Experimentally, Ba2CdSe3 (Pnma) has a volume of 30.79 Å³/atom (diffraction). r2SCAN+rVV10 predicts that Ba2CdSe3 in Pnma has a V/N of 31 Å³ per atom.
r2SCAN+rVV10 predicts that monoclinic NpRhCsS<sub>3</sub> in P2<sub>1</sub>/m has a V/N of 28 Å³ per atom.
r2SCAN meta-GGA predicts that tetragonal SmPrO<sub>2</sub>Cl<sub>2</sub> in P4mm has a V/N of 18 Å³ per atom.
r2SCAN+rVV10 predicts that tetragonal ordered Cs<sub>0.8</sub>Rb<sub>0.2</sub>Cl in I4/mmm has a V/N of 40 Å³ per atom.
r2SCAN meta-GGA predicts that Nb12Rh3Ir in Pmmm has a V/N of 17 Å³ per atom.
r2SCAN+rVV10 gives trigonal ScRbGeBr<sub>6</sub> in P312 a V/N of 35 Å³ per atom.
r2SCAN meta-GGA gives Ni2Rh4Zn in C2/m a V/N of 13 Å³ per atom.
r2SCAN meta-GGA gives hexagonal InZn<sub>2</sub> in P6<sub>3</sub>/mmc a V/N of 18 Å³ per atom.